First-principles data

PtO2 [P63mc], F on O's site, site 2a at 0 0 0.11, in equilibrium with the phases into which the crystal would decompose by r2SCAN+rVV10 with HSE06 band edges => formation energy with Fermi level at valence band top (charge +1) -0.13 eV, formation energy with Fermi level at valence band top (charge 0) 1.37 eV, formation energy with Fermi level at valence band top (charge -1) 3.92 eV
Cr2 F12 Mg1 [P-1] by r2SCAN+U+rVV10 => layer net moment 2 μB per formula unit, layer thickness between outermost nuclei 7.03 Å, layer spacing in the crystal 7.98 Å, shortest contact between layers 2.73 Å
In2 S4 Zn1 [R3m] by r2SCAN+rVV10 => computed band gap 0.55 eV [lab value: In2 S4 Zn1 (hexagonal layered, P63mc): band gap = 2.29 eV (powder, UV-Vis diffuse reflectance)]
spinel ZnIn2O4 [Fd-3m], neutral O vacancy, O-rich by r²SCAN => formation energy 4.28 eV
In2 S4 Te1(100) [I4/m], outermost layer 2 S, subsurface In2Te, from the bulk band edges by r2SCAN+rVV10 => electron affinity 4.60 eV
Al1 Ga3 O6 [P-1], Ga self-interstitial by r2SCAN with HSE06 band edges => transition level above valence band (+1/0) 4.59 eV, transition level below conduction band (+1/0) 0.04 eV
Bi2 O5 Te1 [Aem2], F at the O position, 4c position, (x, y, z) = (0.21, 0.25, 0.35), growth chemical potentials minimizing the defect's E_form by r2SCAN+rVV10 with HSE06 band edges => formation energy with Fermi level at valence band top (charge +1) -1.94 eV, formation energy with Fermi level at valence band top (charge -1) 3.52 eV
Ba1 K1 O7 Si2 Y1 [P2_1/c], Mg at the Y position, under the most favorable growth conditions for the defect by r2SCAN with HSE06 band edges (remark: further charges may be stable) => formation energy with Fermi level at valence band top (charge +1) 2.08 eV, formation energy with Fermi level at valence band top (charge 0) 1.48 eV, formation energy with Fermi level at valence band top (charge -1) 3.27 eV
wolframite-type MgWO4, O self-interstitial, under the most favorable growth conditions for the defect by r2SCAN with HSE06 band edges => formation energy with Fermi level at valence band top (charge +2) 0.97 eV, formation energy with Fermi level at valence band top (charge +1) 1.82 eV, formation energy with Fermi level at valence band top (charge 0) 3.29 eV, formation energy with Fermi level at valence band top (charge -1) 7.00 eV, formation energy with Fermi level at valence band top (charge -2) 10.09 eV
Cu(110) [Fm-3m], outermost layer a half layer of Cu, subsurface Cu by r²SCAN => outer atoms move out from slab middle (Cu) -0.16 Å
Ba4 O10 Sn3 [I4/mmm], antisite Sn on the Ba sublattice, Wyckoff position 4e at (0, 0, 0.3) by DD-RSH-CAM (remark: further charges may be stable) => transition level above valence band (+2/0) 2.93 eV, transition level below conduction band (+2/0) 1.48 eV
CaMgGeO4 olivine by r²SCAN => nearest neighbours (Ge–O) 1.74 Å, nearest neighbours (Mg–O) 2.11 Å, nearest neighbours (Ca–O) 2.29 Å
Li8 O9 Ta2 [P-1], self-trapped electron by r²SCAN => trapping energy 0.37 eV, level below conduction band 1.33 eV, distortion energy 0.96 eV
Ga2 O3, Na hopping between interstitial positions, β-phase, singly positive by CCSD(T) embedded in RPA+ (remark: this method missed its lab check) => migration barrier (along [0 1 0]) 0.39 eV
Sb2Se3 [Fdd2], (110) surface, ending in SbSe over Se, from the bulk band edges by r2SCAN+rVV10 => electron affinity 4.25 eV [lab value: Sb2Se3 (Pnma): electron affinity = 4.15 eV]
Ag2BeGeS4 [I-4], Be vacancy, in the growth that favours it most by r2SCAN with HSE06 band edges (remark: further charges may be stable) => formation energy with Fermi level in mid gap 0.55 eV
Cr4 La3 O12 Sr1(11-1) [Cm], outermost layer 1.5 O (out of 2 O), subsurface 2 Cr, 2 O and La2O4 and, on the other side, outermost layer 0.5 O (out of 2 O), subsurface SrLa by r²SCAN => mean surface energy 1.75 J/m², mean tensile surface stress averaged over directions -1.0 N/m
B1 Ba3 O3 P1 [P6_3/mmc], B vacancy by r2SCAN with HSE06 band edges (remark: further charges may be stable) => zero phonon line (electron capture at charge -2) 1.25 eV, relaxation energy (electron capture at charge -2) 0.63 eV, mean phonon energy (electron capture at charge -2) 37 meV, lower bound on the Huang Rhys factor (electron capture at charge -2) 16.8, classical barrier to nonradiative capture (electron capture at charge -2) 0.15 eV, emission peak if radiative (electron capture at charge -2) 0.62 eV
Nb2Se9 [P-1], O on Se's site, site 2i at 0.46 0.3 0.64, in the growth that favours it most by r2SCAN+rVV10 with HSE06 band edges => formation energy with Fermi level at valence band top (charge +1) 1.91 eV, formation energy with Fermi level at valence band top (charge 0) 2.15 eV, formation energy with Fermi level at valence band top (charge -1) 2.83 eV, formation energy with Fermi level at valence band top (charge -2) 3.92 eV
thiospinel MnCr2S4, neutral Mn vacancy, in the manganese-rich limit by r²SCAN => unrelaxed formation energy 3.81 eV, change of net moment 3 μB
N1 Ti3(0001) [P6_322], outermost layer a half layer of N, subsurface 3 Ti by r²SCAN => surface energy 2.75 J/m²
B3 Eu4 Li1 N6 [Im-3m] by r²SCAN => net magnetic moment 2.00 μB per atom
Al7 Ni3(100) [Im-3m], outermost layer 2 Al, subsurface NiAl4 by r²SCAN => work function 4.17 eV
fluorite-type CuAl2(111), outermost layer Al, subsurface Cu by r²SCAN => work function 4.43 eV